ε-Fe by DFT-PBE (remark: without LO-TO splitting) => highest Γ-point phonon frequency 325 cm⁻¹
cubic OsGe (P2₁3, cubic), on the lattice of OsSi by DFT-PBEsol (remark: without LO-TO splitting) => highest Γ-point phonon frequency 338 cm⁻¹
Li2SmNd (Fm-3m) by PET-OMat-S (machine-learned potential) (remark: without LO-TO splitting) => highest Γ-point phonon frequency 301 cm⁻¹
monoclinic CaZnO₂ (Cm, monoclinic) by MACE-MPA-0 (machine-learned potential) (remark: without LO-TO splitting) => highest Γ-point phonon frequency 536 cm⁻¹
tetragonal PbSrTi₂O₆ (P4mm, tetragonal), on the lattice of BaSrTi2O6 by DFT-PBE (remark: without LO-TO splitting) => highest Γ-point phonon frequency 778 cm⁻¹
monoclinic ordered Ge₀.₃₇₅Si₀.₆₂₅ (Cm, monoclinic), +1.5% uniaxial strain along [100] by DFT (r2SCAN) (remark: without LO-TO splitting) => highest Γ-point phonon frequency 494 cm⁻¹
hexagonal BN, +0.75% biaxial strain in the (0001) plane by DFT (LDA) (remark: without LO-TO splitting) => highest Γ-point phonon frequency 1354 cm⁻¹; vs lab value: unstrained BN (hexagonal, AA' stacking, P63/mmc): highest zone-centre phonon = 1366 cm⁻¹ (Raman spectroscopy)
cubic BaBrI (F4̄3m, cubic) by DFT-PBEsol (remark: without LO-TO splitting) => highest Γ-point phonon frequency 95 cm⁻¹
trigonal SnGe₄Si (P3m1, trigonal), -0.75% biaxial strain in the (11-20) plane by GFN1-xTB (tight binding) (remark: without LO-TO splitting) => highest Γ-point phonon frequency 354 cm⁻¹
tetragonal Ba₃ZnP₂S (P4/mmm, tetragonal), at 0.5 GPa by DFT-PBE (remark: without LO-TO splitting) => highest Γ-point phonon frequency 408 cm⁻¹
Fe2OSe (I-4m2) by PET-OMat-S (machine-learned potential) (remark: not the ground state; without LO-TO splitting) => highest Γ-point phonon frequency 407 cm⁻¹
trigonal ordered Mg₀.₅Zn₀.₅Se (P3m1, trigonal), +0.8% biaxial strain in the (0001) plane by DFT-PBEsol (remark: without LO-TO splitting) => highest Γ-point phonon frequency 289 cm⁻¹
A-type Gd₂O₃ by DFT-PBEsol (remark: without LO-TO splitting) => highest Γ-point phonon frequency 473 cm⁻¹; vs lab value: Gd2O3 (Ia-3): highest zone-centre phonon = 569 cm⁻¹ (powder, Raman)
hexagonal WMoS₂Se₂ (P6̄m2, hexagonal) by PET-MAD-S 1.6+D3(BJ) (machine-learned potential) (remark: without LO-TO splitting) => highest Γ-point phonon frequency 426 cm⁻¹
cubic SrTiO3 (Pm-3m), +1% biaxial strain in the (001) plane by DFT-PBE (remark: without LO-TO splitting) => highest Γ-point phonon frequency 509 cm⁻¹; vs lab value: unstrained SrTiO3 (cubic perovskite, Pm-3m): highest zone-centre phonon = 546 cm⁻¹ (earlier experimental reports)
In4SbAs3 (P-43m) by DFT-PBEsol (remark: doubtful; without LO-TO splitting) => highest Γ-point phonon frequency 204 cm⁻¹
orthorhombic Ca₂SnO₄ (Pbam, orthorhombic), -1.5% uniaxial strain along [001] by rigid-ion Morse (force field) (remark: without LO-TO splitting) => highest Γ-point phonon frequency 728 cm⁻¹
B20 CoSi by GFN1-xTB (tight binding) (remark: without LO-TO splitting) => highest Γ-point phonon frequency 412 cm⁻¹; vs lab value: highest zone-centre phonon = 420 cm⁻¹ (single crystal, infrared reflectivity)
rhombohedral LiHTaNbO₆ (R3, rhombohedral) by SevenNet-0 (machine-learned potential) (remark: without LO-TO splitting) => highest Γ-point phonon frequency 1286 cm⁻¹
ZnGeN2 (R3m), +0.8% biaxial strain in the (0001) plane by PET-OMAD-S (machine-learned potential) (remark: without LO-TO splitting) => highest Γ-point phonon frequency 756 cm⁻¹; vs lab value: unstrained ZnGeN2 (Pna21): highest zone-centre phonon = 785.9 cm⁻¹ (single crystal, polarized micro-Raman)
orthorhombic In₃Pb (Cmmm, orthorhombic), on the lattice of In3Ga by WC (remark: without LO-TO splitting) => highest Γ-point phonon frequency 137 cm⁻¹
B2 RuAl (Pm-3m), -3% biaxial strain in the (001) plane by DFT-PBEsol (remark: without LO-TO splitting) => highest Γ-point phonon frequency 350 cm⁻¹
Sc2Sb2SeSTe4 (Imm2) by PET-OMat-S (machine-learned potential) (remark: without LO-TO splitting) => highest Γ-point phonon frequency 219 cm⁻¹
InGaPAs (R3m), -0.5% biaxial strain in the (0001) plane by GFN1-xTB (tight binding) (remark: without LO-TO splitting) => highest Γ-point phonon frequency 321 cm⁻¹